Crystal & Space group & System & expt. & Theory & Remark & Result \\
\hline
LiYTe$_2$ & I4$_1$/amd, tetragonal & - & - & MACE-MPA-0+D3(BJ) (machine-learned potential) & - & shear modulus (Hill average) 26.58 GPa; Young's modulus (Hill average) 64.85 GPa; elastic constant C11 112.8 GPa; elastic constant C12 14.00 GPa; elastic constant C13 11.54 GPa; elastic constant C33 61.47 GPa \\
Na$_4$RaP$_2$ & R$\bar{3}$m, rhombohedral & uniaxial ε_[1$\bar{1}$00] = -3%, ε$_⊥$ = 0 & - & r²SCAN & - & lowest optical phonon at the zone centre (negative if imaginary) 56.60 cm⁻¹ \\
NiRh$_2$ & Immm, orthorhombic & - & - & LDA & doubtful: it includes the strain energy of another functional's geometry & formation energy 0.0 eV per atom \\
SrAgBi & P63mc & - & - & SevenNet-0 (machine-learned potential) & - & lowest optical phonon at the zone centre (negative if imaginary) 37.29 cm⁻¹ \\
CuAlGaS$_3$Br & Cm, monoclinic & under +4.5% shear between [001] and [010] & - & r²SCAN & - & energy relative to the unstrained cell 3.811 meV/atom; shear stress 1.254 GPa \\
Ag4SiGeSe6 & Cm & - & - & WC & - & theoretical band gap 0.0 eV \\
RuScBa2O6 & Fm-3m & - & - & HSE06 & not the ground state; without LO-TO splitting & highest zone-center phonon frequency 781 cm⁻¹ \\
Ga$_3$BP$_4$ & R3m, rhombohedral & uniaxial [0001] strain of -2% & - & PET-MAD-S 1.6 (machine-learned potential) & - & energy relative to the unstrained cell 4.560 meV/atom; uniaxial stress, positive in tension -4.047 GPa \\
ordered In$_{0.5}$Al$_{0.5}$Sb & Pmmn, orthorhombic & - & - & r²SCAN & - & density of states within about 0.2 eV of the Fermi level 0.366 states/eV per atom \\
RuAl & P4/mmm, tetragonal & - & RuAl (Pm-3m): band gap 0 eV (metallic, no gap) & HSE12s & - & theoretical band gap 0.0 eV \\
hcp Au & P6$_3$/mmc, hexagonal & hexagonal close-packed starting structure & - & r²SCAN & doubtful & energy relative to the fcc structure 2.49 meV/atom \\
Cu$_2$ZnSnSeSTe$_2$ & Cm, monoclinic & - & - & HISS & doubtful & theoretical band gap 0.8 eV \\
Y2Fe2CSi2 & C2/m & at 1.5 GPa & Y2Fe2CSi2 (C2/m) at ambient pressure: band gap 0 eV (a metal, no gap) & LDA & - & theoretical band gap 0.0 eV \\
KAlS$_2$ & I$\bar{4}$2d, tetragonal & - & - & PBEsol & - & static dielectric constant 9 \\
SiCN$_2$ & Pmn2$_1$, orthorhombic & under biaxial strain of +3% in the (001) plane, other dimensions fixed & - & PBEsol & - & static dielectric constant 9 \\
CsAgSe & P4/nmm, tetragonal & - & - & LDA (VWN) & doubtful & hole mass (harmonic mean over directions) 0.648 m_e \\